tetragonal CaCl2: theory against experiment

Melting point: calculated: r2SCAN meta-GGA 989.2 K | expt.: 1045 K (quoted from Patnaik)